DFT results

H2KO2P (C2/c), V_O[0] center, 24-atom cell
functional: HSE06 hybrid DFT
calculated width of the largest electronic gap close to E_F: 4.867 eV
calculated E_LUMO − E_HOMO: 4.867 eV

HfMn2Pt9 (P4/mmm), V_Pt[0] center (site 4 of 4), 24-atom cell
functional: BLYP
density of electronic states g(E) within roughly 0.4 eV on either side of the Fermi level: 0.693 states/eV per atom
spin polarisation near the Fermi level: 25.18 %
net μ_spin per cell: 16.82 μB
maximum site-projected spin moment: 3.776 μB

Al4InPSb4 (I-4), (100) facet, 14.4 Å film
functional: DFT (PBEsol)
IP: 4.95 eV

Mo4TaTi2W2 (C2/m), (100) facet, 12.7 Å film
functional: DFT (PBEsol)
work function φ: 4.29 eV

CdK2S4Sn (I-42m), (001) facet, 10.1 Å film
functional: DFT (PBEsol)
calculated band gap E_g: 0.32 eV
experimental value: bulk CdK2S4Sn (monoclinic): band gap 2.2 eV

Ba8Bi5Se (I-4), He_i[0] center, 28-atom cell, from the pure elements
functional: TPSS
remark: doubtful: it includes the strain energy of another functional's geometry
defect formation enthalpy ΔH_f: 0.57 eV

CrPd2Ru6 (Immm)
functional: DFT (PBEsol)
ρ_calc: 12.01 g cm⁻³
average nearest-neighbour interatomic distance: 2.589 angstrom
a: 3.769 angstrom
b-axis length: 7.983 angstrom
lattice parameter c: 8.008 angstrom
average bond length from Ru to its 12 closest atoms: 2.665 angstrom

Al3GaN4 (P3m1), neutral N vacancy (site 4 of 4), 32-atom cell
functional: HSE06 hybrid DFT
remark: doubtful
calculated width of the largest electronic gap close to E_F: 2.787 eV
net μ_spin per cell: 0.500 μB
maximum site-projected spin moment: 0.039 μB
experimental value: Al0.75Ga0.25N (alloy, wurtzite, P63mc): band gap 5.25 eV (film, 300 K, deep-UV photoluminescence)

Ir2Sn2Zn (P-3m1)
functional: r2SCAN meta-GGA
density of electronic states g(E) within roughly 0.4 eV on either side of the Fermi level: 0.374 states/eV per atom

Fe2Ga3 (P-3m1)
functional: MACE-MPA-0 (machine-learned potential)
Hill-averaged shear modulus G_H: 48.81 GPa
Young's modulus (Voigt–Reuss–Hill average): 127.2 GPa
elastic modulus C11: 167.0 GPa
elastic modulus C12: 93.13 GPa
elastic modulus C13: 48.85 GPa
elastic modulus C33: 256.8 GPa

Pd8Te, (110) film, about 12 Å thick, with Ni for the outermost Pd
functional: HSE06 hybrid DFT
net spin moment: 0.35 μB per atom

Mg2PdSc2 (I4/mmm)
functional: SevenNet-l3i5 (machine-learned potential)
formation energy: -0.37 eV per atom

FeTaTi2 (P4/mmm), C_i[0] center, 32-atom cell, from the pure elements
functional: DFT (PBEsol)
defect formation enthalpy ΔH_f: -1.53 eV

LiCd2GaS4 (I-42m), neutral Li vacancy, 32-atom cell
functional: GAM
net μ_spin per cell: 0.999 μB
maximum site-projected spin moment: 0.146 μB

alpha-PbO2-type O2Sn (Pbcn)
functional: HSE06 hybrid DFT
a: 4.723 angstrom
b-axis length: 5.736 angstrom
lattice parameter c: 5.226 angstrom
experimental value: a = 4.714, b = 5.727, c = 5.214 Å (powder, X-ray diffraction, on the paper's own axes)

Ta5Si3 (Fmmm), Bi substituting for Si (9-fold site), 1 in 12
functional: MACE-MPA-0 (machine-learned potential)
substitutional energy: 4.63 eV

HfN4Ti2Zr (P4mm), Pb_Ti center (site 2 of 2), 1 in 8
functional: r2SCAN meta-GGA
substitutional energy: 7.62 eV

HfO4Zr (I41md), V_Hf[0] center, 24-atom cell
functional: GW (G0W0 from HSE06)
remark: doubtful
calculated width of the largest electronic gap close to E_F: 2.717 eV

GeSiTa4 (P4/mcc), (101) facet, 7.9 Å film
functional: DFT (PBEsol)
work function φ: 4.14 eV

Fe6Ga6Hf (Immm), V_Ga[0] center (site 1 of 3), 26-atom cell
functional: PBEsol+DMFT
largest local d moment surviving at long times in the paramagnet: 1.568 μB
maximum instantaneous local moment of a d shell: 2.224 μB

Si6Sn (C2/m), Si_i[0] center, 42-atom cell, Sn-rich
functional: vdW-DF-cx
remark: doubtful: it includes the strain energy of another functional's geometry
defect formation enthalpy ΔH_f: 3.03 eV

AlIn2N2P (Pm), Se_P center (next to 4 In), 1 in 4
functional: r2SCAN+SOC
density of electronic states g(E) within roughly 0.4 eV on either side of the Fermi level: 0.138 states/eV per atom

Nb5Te (Cmmm), V_Nb[0] center (site 3 of 3), 24-atom cell
functional: optB86b-vdW
density of electronic states g(E) within roughly 0.4 eV on either side of the Fermi level: 0.905 states/eV per atom

LiNbO3-type MgTiO3 (R3c), (11-20) surface, 7.6 Å film
functional: r2SCAN+D3(BJ)
IP: 7.28 eV